formula  space group  case  functional  remark  result  experiment
h-BN  -  uniaxially strained by +1.6% along [112̄0], zero transverse strain  SCAN  -  theoretical smallest direct gap 3.965 eV  BN (hexagonal (layered), P63/mmc): smallest direct gap 6.42 eV (film, 300 K, photocurrent excitation spectroscopy)
trigonal BaMg₂Bi₂  #164  +1.5% biaxial strain parallel to (0001)  GGA-PBE  -  wavenumber of the lowest-lying optical phonon at the Brillouin zone centre (negative if imaginary) 47.88 1/cm  -
Hf3ZrN4  Cmmm  +1% biaxial strain in the (001) plane  SevenNet-0 (machine-learned potential)  -  total energy per atom referenced to zero strain 2.656 meV per atom; mean in-plane normal stress in the tension-positive convention 3.576 GPa  -
monoclinic CdSiN₂  #8  cell parameters taken from MnSiN₂  GGA-PBEsol  -  mean NN distance 1.753 angstrom; average Cd-site bond length (4 nearest neighbors) 2.076 angstrom  -
Sn4C3Ge  P3m1  +1.5% uniaxial strain along [0001], other dimensions held  r2SCAN+rVV10  -  mean density of states in a window of roughly ±0.2 eV centred on EF 0.251 states/eV per atom  -
orthorhombic Zr₂W₃Ti₃Si₈  #25  -  GGA-PBE  -  unit-cell parameter a 3.136 angstrom; cell length b 8.072 angstrom; unit cell dimension c 9.992 angstrom; mass density 7.236 g/cm3; mean NN distance 2.625 angstrom; minimum first-shell distance around Si 2.597 angstrom  -
monoclinic WMo₃S₅Se₃  #6  [010], [001] shear strain component = +4.5%  GFN1-xTB (tight binding)  doubtful: it relaxed to a cell whose proportions differ from the given one's by over 8%  wavenumber of the lowest-lying optical phonon at the Brillouin zone centre (negative if imaginary) 18.73 1/cm  -
rhombohedral GeSb₂S₄  #160  -  PBEsol0  -  theoretical energy band gap 0.84 eV  -